[DFT (PBEsol)] MoFe2B4 [Immm, #71], uniaxial strain ε = -0.75% along [001]: volume = 8.1 Å³/atom; vs observed: unstrained MoFe2B4 (Immm): volume = 8.47 Å³/atom (diffraction)
[DFT (PBEsol)] orthorhombic indium(II) sulfide, 1 GPa: calculated smallest direct gap = 1.384 eV; vs observed: InS (Pnnm) at ambient pressure: smallest direct gap = 2.45 eV (single crystal, 290 K, electroreflectance)